Simulation summary

Crystal; Space group; Method; V/N [Å³/atom]; lab value
Ga3AlTe2Se2; P1, #1; r2SCAN+D3(BJ); 28; -
stannite CdAg2GeSe4; -; PET-OMAD-S (machine-learned potential); 26; -
Nb3HfV2GeSi2; Amm2; SevenNet-l3i5 (machine-learned potential); 16; -
LaZn2GaAl intermetallic; Imm2, #44; PBEsol; 19; -
iron aluminum boride Fe3Al2B2; Cmmm, #65; SevenNet-l3i5 (machine-learned potential); 10; -
SnSSe; P2/m, #10; rev-vdW-DF2; 25; -
NbSn2Te2S2Se2; Cm; rVV10; 28; -
Ga2Te4S; C2/m, #12; r2SCAN+D3(BJ); 30; -
MnAu5Ni6; Pmm2; MACE-MPA-0 (machine-learned potential); 14; -
ordered Sn0.5Si3.5C; Cm, #8; r2SCAN; 17; -
aluminum telluride AlTe; C2/m, #12; LDA; 30; -
Zn3Mg2Se4Te; R3m, #160; SOGGA; 25; -
Al4Co; C2/m; PET-OMat-S (machine-learned potential); 15; -
Mg5Au3 intermetallic; I4/mcm, #140; EAM (force field); 20; -
Au3TaSe2S2; Cmm2; HSE06; 27; -
titanium molybdenum silicide Ti5MoSi4; P4/m, #83; PBEsol; 15; -
niobium vanadium boride Nb3VB4; Cm, #8; r2SCAN; 11; -
nickel bismuth telluride Ni3Bi2Te2; C2/m, #12; r2SCAN; 21; -
TiTaCr; Imma; SevenNet-0 (machine-learned potential); 15; -
Zn2AgCuHf2Mg2; P-4m2, #115; r2SCAN; 17; -
ScZrP2; R-3m; PBEsol; 18; -
Cu2SiSSe2; Cmc2_1, #36; PBEsol; 19; -
AlLiSi2O6; C2/c, #15; rigid-ion Morse (force field); 10; volume = 9.72 Å³/atom (diffraction)
Mg6CoNiAu4 intermetallic; I4/mmm, #139; SevenNet-l3i5 (machine-learned potential); 17; -
Pt2PdCu3 intermetallic; P4/mmm, #123; MACE-MPA-0 (machine-learned potential); 14; -
AgBS2; I-42d, #122; LDA; 15; -
La4PTe3; C2/m; r2SCAN; 33; -
GeSi7C2; P1; r2SCAN; 16; -
ordered AgTe0.5S1.5; Cc, #9; PBEsol; 22; volume = 22.90 Å³/atom (diffraction)
Zr3Zn4In2 intermetallic; C2/m, #12; PET-OMat-S (machine-learned potential); 19; -
cadmium beryllium telluride CdBe3Te4; I-42m, #121; vdW-DF2; 27; -
rhodium nickel phosphide RhNiP; P4/nmm, #129; BEEF-vdW; 12; -